First-principles data

[r2SCAN] trigonal Ta₅VC₆ (P-3m1, #164): density of electronic states g(E) within roughly 0.4 eV on either side of the Fermi level = 0.342 states/eV per atom
[r2SCAN] NaBaHfBiO6 (F-43m), -0.75% uniaxial strain along [110]: mass density = 7.547 g/cm^3, average nearest-neighbor distance = 2.224 Å, shortest Hf nearest-neighbour distance = 2.051 Å, distance from Hf to its farthest first-shell neighbor = 2.059 Å, mean transverse normal strain = 0.201 %
[PBEsol] GdGa (Cmcm), +1% biaxial strain in the (001) plane: cell volume per atom = 24 A^3/atom
[MACE-MPA-0+D3(BJ) (machine-learned potential)] tetragonal SnHfGe₂O₈ (I-4, #82) (remark: without LO-TO splitting): highest phonon wavenumber at q = 0 (without LO–TO splitting) = 754 cm^-1
[r2SCAN] C (Fd-3m): calculated bandgap energy = 4.4 eV [experiment: band gap 5.48 eV (diamond, CVD)]
[LDA] monoclinic Ni₂Ti₂GeSi₃ (Pm, #6): cell volume per atom = 13 A^3/atom
[PBEsol] triclinic Li₂H₆SeSO₁₀ (P1, #1), (010) biaxial strain, ε = +0.8%: cell volume per atom = 10 A^3/atom
[HSE06@PBE] Ga2TeSe (Cm): calculated Eg^dir = 1.097 eV [experiment: GaTe0.5Se0.5 (alloy, monoclinic, C2/m): band gap 1.8 eV (nanostructure, photoluminescence)]
[r2SCAN+rVV10] tetragonal ZnCa₃O₄ (P4/mmm, #123), in the unit cell of Ca₃CdO₄: calculated bandgap energy = 2.7 eV
[SevenNet-0 (machine-learned potential)] orthorhombic CoSc₃C₄ (Immm, #71): cell volume per atom = 11 A^3/atom [experiment: volume 11.11 Å³/atom (293 K, diffraction)]
[PBEsol] CoFe (P4/mmm): density of electronic states g(E) within roughly 0.2 eV on either side of the Fermi level = 1.115 states/eV per atom, near-EF spin polarization = -42.01 %, largest atomic spin magnetic moment = 2.312 μ_B [experiment: Fe0.5Co0.5 (B2, Pm-3m): ordered moment 3 μB (for Fe, ordered alloy, approximate value, polarised neutron diffraction)]
[PBEsol] orthorhombic SnHfSi₂O₈ (Immm, #71): a-axis lattice constant = 5.879 Å, length of lattice vector b = 6.333 Å, c-axis lattice parameter = 6.467 Å, mass density = 6.639 g/cm^3, average nearest-neighbor distance = 1.843 Å
[PBE] orthorhombic Sn₄AuPdSb₄ (C222, #21): formation energy per atom = 0.0 eV per atom
[PBEsol] BaPI (Cc): shortest Ba nearest-neighbour distance = 3.316 Å, distance from Ba to its farthest first-shell neighbor = 3.472 Å
[PBE] BaPbSn2O6 (Amm2): formation energy per atom = -1.8 eV per atom
[PBEsol] tetragonal TaZr₂HfO₈ (P-4m2, #115) (remark: doubtful): density of electronic states g(E) within roughly 0.4 eV on either side of the Fermi level = 0.303 states/eV per atom
[SevenNet-0 (machine-learned potential)] orthorhombic Ta₂O₅ (Pmmn, #59), uniaxial strain ε = -0.5% along [001] (remark: doubtful): E_strain = 0.413 meV atom⁻¹, longitudinal stress in uniaxial tension (+) or compression (−) = -2.426 GPa
[HSE06@PBE] marcasite-type RuAs2 (Pnnm), +0.8% biaxial strain in the (001) plane: calculated bandgap energy = 0.9 eV [experiment: unstrained RuAs2 (Pnnm): band gap 0.8 eV (powder, 300 K, optical reflectance)]
[PET-OMat-S (machine-learned potential)] monoclinic ZrO₂, shear strain of +3.6% between the [010] and [001] directions: E_strain = 3.891 meV atom⁻¹, shear component of the stress tensor = 2.847 GPa
[PBE+D3] hexagonal ZnS, +2.4% (0001) biaxial strain, out-of-plane dimension fixed: calculated bandgap energy = 2.0 eV [experiment: unstrained ZnS (2H, P63mc): band gap 3.91 eV (2 K, gap at Gamma)]
[PBE] Li2NiMn3O8 (R-3m) (remark: not the ground state; doubtful): magnetic moment per atom = 0.8 Bohr magnetons per atom [experiment: LiNi0.5Mn1.5O4 (alloy, spinel): saturation moment per atom 0.469 μB (4.2 K)]
[PBEsol] cubic Ti₂SrBaO₆ (Fm-3m, #225), (111) biaxial strain, ε = -0.75%: E_strain = 1.855 meV atom⁻¹, avg. in-plane stress (+ = tension) = -2.959 GPa
[AM05] hexagonal Ta₂SnBa₃O₉ (P6₃/mmc, #194): calculated Eg^dir = 2.419 eV
[PBE] orthorhombic Ru₂SrBaO₆ (Amm2, #38), uniaxial strain ε = +1.5% along [100] (remark: doubtful): magnetic moment per atom = 0.1 Bohr magnetons per atom
[PBEsol] cubic Zn₄Se₃S (Pm-3m, #221): cell volume per atom = 18 A^3/atom
[PBEsol] SrCd2As2 (P-3m1), +2% uniaxial strain along [1-100]: E_strain = 2.534 meV atom⁻¹, longitudinal stress in uniaxial tension (+) or compression (−) = 1.740 GPa
[PET-MAD-S 1.6 (machine-learned potential)] zinc-blende BeS (F-43m): cell volume per atom = 14 A^3/atom
[PBE] hexagonal Ni₇Tb₂Si₃ (P6/mmm, #191): cell volume per atom = 14 A^3/atom
[PBEsol] MgZr2N3Br (P4/mmm), on the lattice of MgZr2N3I: density of electronic states g(E) within roughly 0.2 eV on either side of the Fermi level = 0.258 states/eV per atom, Voigt–Reuss–Hill shear modulus = 49.32 GPa, Hill Young's modulus EH = 120.6 GPa, elastic stiffness constant C11 = 297.6 GPa, elastic stiffness constant C12 = 102.7 GPa, elastic stiffness constant C13 = 24.73 GPa
[PBEsol] TiVMnCo (P4mm): magnetic moment per atom = 0.2 Bohr magnetons per atom
[LDA] monoclinic ZnMgO₂ (C2, #5): calculated bandgap energy = 2.0 eV [experiment: Mg0.5Zn0.5O (alloy): band gap 4.5 eV (film, metastable solid solution)]
[PBEsol] GeSi3O8 (Cmmm), -0.8% biaxial strain in the (001) plane: lowest optical phonon frequency at Γ (imaginary shown as negative) = 196.8 cm^-1, average ε∞ = 3.659, directionally averaged long-wavelength refractive index = 1.913